| Crystal | Space group | System | lab value | Functional | Remark | Volume [Å³ per atom] |
|---|---|---|---|---|---|---|
| alpha-Ge3N4 | - | (0001)-plane biaxial strain: +0.5% | - | LDA | - | 12.3 |
| Sn2Si4CGe5 | P3m1 | - | - | GGA-PBE | - | 22.6 |
| Nb3Zr2C2N3 | I4mm | - | - | GGA-PBE | - | 11.6 |
| Co-Pt-Al compound CoPtAl2 | Imm2 | - | - | GGA-PBE | - | 13.2 |
| Cu6SnSi | Pmm2 | -1.2% uniaxial strain along [010] | - | AM05 | - | 12.7 |
| W4S3Se5 | P3m1 | P3m1 ordered phase, 25% dissimilar pairs | - | GFN1-xTB (tight binding) | - | 18.1 |
| lithium bismuth telluride LiBiTe2 | R-3m | - | - | r²SCAN | - | 29.9 |
| Sn2SSe | P4/mmm | - | - | LDA | - | 24.5 |
| HfGe2NbO8 | C222 | +2.4% uniaxial deformation along [010] | - | PET-OMat-S (machine-learned potential) | - | 12.9 |
| MoW3GeSi7 | Pmm2 | - | - | optB88-vdW | - | 14.1 |
| Nb6Zr2C3N5 | P3m1 | (0001)-plane biaxial strain: +1.5% | - | GGA-PBE | - | 11.9 |
| δ-VN | - | - | volume = 8.77 Å³/atom (diffraction) | revPBE | doubtful: the cell's symmetry or starting geometry may have kept it from a lower structure | 8.8 |